Calculated properties

Crystal  Space group  System  Theory  Remark  Result  measured
monoclinic PtTiS₄  #12  -  r2SCAN+rVV10  -  average volume per atom 19 Å^3/atom  -
cubic InSe (indium(II) selenide)  #216  -  PBE+D3  -  DOS within ~0.2 eV of E_F 0.591 states/eV per atom; average Fermi velocity 4.816 10⁵ m/s; energy relative to the P63/mmc phase 241.7 meV/atom  -
tetragonal Cu₂RhTa  #123  -  GGA-PBEsol  -  calculated density 12.58 g/cm3; mean distance to the closest neighbouring atom 2.618 Å; lattice constant a 3.702 Å; unit-cell edge length c 3.958 Å; mean Cu-site bond distance (CN = 12) 2.679 Å  -
rhombohedral TiHf₂Se₆  #148  -  PBE+D3(BJ)  -  theoretical energy band gap 0.0 eV  -
TaSe2  -  sheet  GGA-PBEsol  -  softest optical mode frequency at q = 0 (negative if unstable) 133.8 1/cm  -
triclinic PbGeSeS₃  #1  at the lattice parameters of SnGeSeS₃  GLLB-SC  -  theoretical E_g^dir 1.510 eV  -
orthorhombic Na₂SiO₃ (disodium metasilicate)  #36  -  MACE-MPA-0 (machine-learned potential)  -  average volume per atom 13 Å^3/atom  volume 12.58 Å³/atom (diffraction)
cubic AuPt  #221  -  r²SCAN  -  enthalpy of formation 0.1 eV atom⁻¹  -
MgZn2O3  I-4m2  +2.4% biaxial strain in the (001) plane  r²SCAN  -  theoretical energy band gap 1.9 eV  MgZn2O3 (alloy, P63mc): band gap 3.99 eV (film, optical transmission)
tetragonal CoFeMn₂  #123  -2% strain applied along the [001] axis  MEAM (force field)  -  average volume per atom 12 Å^3/atom  -
HfVN2  P-6m2  -  optB88-vdW  -  DOS within ~0.2 eV of E_F 0.459 states/eV per atom; average Fermi velocity 3.143 10⁵ m/s  -
TiTaAlC  P-3m1  -1.5% biaxial strain in the (0001) plane  PET-OMat-S (machine-learned potential)  -  energy difference ΔE with respect to the unstrained lattice 6.917 meV/atom; mean biaxial stress (tension positive) -5.264 GPa  -
cubic AuNa₃O  #221  -  LDA (VWN)  -  conduction-band effective mass 0.23 m_0  -
orthorhombic ordered Mg₀.₇₅Zn₀.₂₅O  #65  -1.2% (001) biaxial strain  HSE06+D3(BJ)-ATM  -  theoretical E_g^dir 5.441 eV  -
monoclinic Al₄Ni₃  #12  -2.4% strain applied along the [100] axis  GGA-PBEsol  -  theoretical energy band gap 0.0 eV  -
monoclinic Mo₄S₃Se₂Te₃  #6  +3% (001) biaxial strain  GLLB-SC  -  theoretical E_g^dir 1.109 eV  -
Pt₃S₃Te₂Se  -  free-standing 2D crystal, under an in-plane biaxial strain of +2%  HSE  doubtful  electron affinity (EA) 3.7 eV  -
Ga6AlInP8  Pm  +0.8% uniaxial strain along [010]  GGA-PBE  -  hole effective mass m_h* harmonically averaged over directions 0.215 m_0; energy difference ΔE with respect to the unstrained lattice 0.558 meV/atom; uniaxial tensile stress (negative in compression) 0.972 GPa  -
trigonal AlIn₂SbAs₂  #156  -0.8% (0001) biaxial strain  PET-OMat-S+D3(BJ) (machine-learned potential)  -  energy difference ΔE with respect to the unstrained lattice 1.104 meV/atom; mean biaxial stress (tension positive) -0.794 GPa  -
Li4AuCuSb2  R3m  -  mBJ  -  hole effective mass m_h* harmonically averaged over directions 0.147 m_0  -
tetragonal PbHfSrBaO₆  #131  -  MACE-MPA-0 (machine-learned potential)  -  average volume per atom 15 Å^3/atom  -
cubic Pb₃Sr  #221  +3% (111) biaxial strain  DFT-LDA  doubtful  average Fermi velocity 5.433 10⁵ m/s  -
BiVO4  P-4m2  on the lattice of BiTaO4  r²SCAN  -  DOS within ~0.2 eV of E_F 0.346 states/eV per atom; maximum local spin moment 0.918 Bohr magnetons  -
w-boron nitride  #186  -3% (10-10) biaxial strain  GGA-PBE  -  theoretical energy band gap 5.0 eV  unstrained BN (hexagonal, P63/mmc): band gap 6.0 eV (direct)
monoclinic Bi₂Sn₆AuCu  #5  -  AM05  -  DOS within ~0.2 eV of E_F 0.464 states/eV per atom  -
inverse perovskite PbSr₃O  -  -  MACE-MPA-0 (machine-learned potential)  -  polycrystalline P-wave velocity 3.938 km s⁻¹; S-wave velocity of the polycrystalline material 2.415 km s⁻¹; Θ_D (elastic) 261.4 K  -
α-zirconium  #194  -  r²SCAN  doubtful  average Fermi velocity 3.529 10⁵ m/s  -
trigonal Zr₂NbN₃  #164  -  GGA-PBEsol  -  DOS within ~0.2 eV of E_F 0.355 states/eV per atom  -
TiSSe  -  free-standing 2D crystal, uniaxial strain of +3% in the sheet plane, transverse to the shortest primitive vector, no Poisson relaxation  r²SCAN  -  ionization potential 5.6 eV  -
orthorhombic MoTi  #65  -1% (001) biaxial strain  GGA-PBE  -  lattice constant a 3.146 Å; b-axis length 4.620 Å; unit-cell edge length c 4.349 Å; calculated density 7.556 g/cm3; mean distance to the closest neighbouring atom 2.684 Å; minimum distance from Ti to its nearest neighbors 2.684 Å  -
cubic MgAgSb (magnesium silver antimonide)  #216  +1.2% (001) biaxial strain  GGA-PBEsol  -  softest optical mode frequency at q = 0 (negative if unstable) 133.8 1/cm  -
monoclinic Pd₃Ni₄Pt₄Si₅  #6  -  GGA-PBEsol  -  lattice constant a 5.349 Å; b-axis length 3.562 Å; unit-cell edge length c 11.62 Å; calculated density 11.31 g/cm3; mean distance to the closest neighbouring atom 2.341 Å; cell angle beta (conventional cell) 101.9 degrees  -